Simulation summary

- K$_{2}$Mg$_{2}$Si$_{2}$O$_{7}$ in P-31m: SOGGA theoretical E$_{gap}$ 5.03 eV
- 4H-metallic silver in P6$_{3}$/mmc, Sn substitutional (Sn$_{\mathrm{Ag}}$) (site 1 of 2), 1 of 36 replaced: HSE (remark: doubtful) energy of substitution -0.42 eV
- Bi3PS3 in P21/m, neutral Bi vacancy (next to 3 P and 3 S), 28-atom cell, from the pure elements: r2SCAN+D4 (remark: doubtful: it includes the strain energy of another functional's geometry) ΔE$_{f}$ 3.37 eV
- V$_{7}$Ru in Im-3m, Nb-for-vanadium substitution (Nb$_{\mathrm{V}}$) (next to 8 V), 1 of 28 replaced: r2SCAN+rVV10 (remark: doubtful: it includes the strain energy of another functional's geometry) energy of substitution 0.37 eV
- HgZn4S2Te3 in Cm, neutral S vacancy (next to 4 Zn), 30-atom cell, from the pure elements: HSE ΔE$_{f}$ 3.57 eV
- Ir$_{5}$Ge$_{7}$ in I4mm: r²SCAN density of electronic states g(E) within roughly 0.4 eV on either side of the Fermi level 0.376 states/eV per atom
- ScMnFe$_{4}$ in F-43m, neutral Fe-on-Mn antisite (Fe$_{\mathrm{Mn}}$), 24-atom supercell, elemental reference states: GGA-PBEsol ΔE$_{f}$ -0.17 eV
- Ba$_{2}$Au$_{3}$Sn$_{4}$Ge in P-4m2, neutral Ba monovacancy (V$_{\mathrm{Ba}}$), 30-atom supercell, elemental reference states: r2SCAN+D3(BJ)+SOC (remark: doubtful: it includes the strain energy of another functional's geometry) ΔE$_{f}$ 4.03 eV
- lithium chromium diphosphate (LiCrP$_{2}$O$_{7}$) in P2$_{1}$: r²SCAN a 4.791 Å, length of lattice vector b 8.004 Å, c-axis lattice parameter 6.935 Å; vs experimental value: a = 4.787, b = 8.005, c = 6.909 Å (single crystal, 296 K, single-crystal X-ray diffraction, on the paper's own axes)
- Ag2GaAl4 in R-3m, Zn substituting for Ag, 1 in 8: r²SCAN density of electronic states g(E) within roughly 0.4 eV on either side of the Fermi level 0.305 states/eV per atom
- HfTi$_{3}$Pt$_{6}$ in Amm2: GGA-PBEsol density of electronic states g(E) within roughly 0.4 eV on either side of the Fermi level 0.659 states/eV per atom, energy of mixing ΔE$_{mix}$ (reference states: Hf$_{2}$Pt$_{3}$ and Ti$_{2}$Pt$_{3}$, both in space group I4/mmm) 9.013 meV/atom
- RhIr$_{2}$Te$_{6}$ in C2/m: LDA density of electronic states g(E) within roughly 0.4 eV on either side of the Fermi level 0.310 states/eV per atom